Calculated properties

## Ba₂CuSi (R3m)
r2SCAN meta-GGA results
density: 4.101 g/cm³
average nearest-neighbor distance: 2.925 angstrom
a-axis length: 4.393 angstrom
unit-cell parameter c: 26.63 angstrom
average distance from the Cu site to its 3 nearest neighbors: 2.536 angstrom

## CuNiO₂ (C2/m), biaxial ε∥ = +1%, (001) plane
DFT-LDA results
density of electronic states g(E) within roughly 0.2 eV on either side of the Fermi level: 0.361 states/eV per atom
⟨vF⟩: 2.337 10⁵ m/s
spin polarisation of the electronic states near the Fermi level: 50.86 %
maximum local spin moment: 1.014 μ_B

## TaCr₂Mn (F4̄3m), biaxial ε∥ = +2.4%, (111) plane
HSE06 hybrid DFT results
theoretical band gap: 0.00 eV

## Cd3SSe2 (Cc)
MACE-MPA-0 (machine-learned potential) results
average volume per atom: 28.9 Å³/atom

## Mg₂AgAlTe₄ (I4̄2m)
r2SCAN+rVV10 results
average volume per atom: 31.8 Å³/atom

## Ca2In3GaTe8 (Pm)
evGW0@r2SCAN results
theoretical Eg (direct): 2.060 eV

## Mg₂PbSnTe₄ (Pmm2)
DFT (PBEsol) results
average volume per atom: 29.3 Å³/atom

## BiSO₃F (P2₁/m)
HSE06 hybrid DFT results
average volume per atom: 17.7 Å³/atom

## Na₂HgSiTe₄ (I4̄2m)
DFT-LDA results
E_form: -0.34 eV/atom

## Sc₂Hf₂O₇ (C2/m)
MACE-MPA-0 (machine-learned potential) results
lowest zone-center optical phonon frequency (negative if imaginary): 57.29 cm⁻¹

## ordered Mg₀.₅Zn₀.₅O (P3m1), uniaxially strained by +1.5% along [0001]
WC results
theoretical Eg (direct): 1.678 eV
expt.: Mg0.5Zn0.5O (alloy, P63mc): band gap 4.5 eV (film)

## ordered Mg₀.₅Zn₀.₅Se (R3̄m), biaxial ε∥ = -1%, (0001) plane
PET-MAD-S 1.6 (machine-learned potential) results
average volume per atom: 19.5 Å³/atom

## Lu4Ir2AgAuC2 (I4/mmm)
MACE-MPA-0 (machine-learned potential) results
bulk modulus: 135 GPa

## GeSi₂C₃ (Cm), +2% equibiaxial strain in (001), other strain components zero
HSE03 results
theoretical Eg (direct): 2.315 eV

## CdSnSe₂ (P4/mmm)
PBEsol+D3(BJ) results
remark: without LO-TO splitting
top zone-centre optical mode: 146 cm⁻¹

## MgSc₃Ru₂ (P4/mmm)
vdW-DF-cx results
E_form: -0.48 eV/atom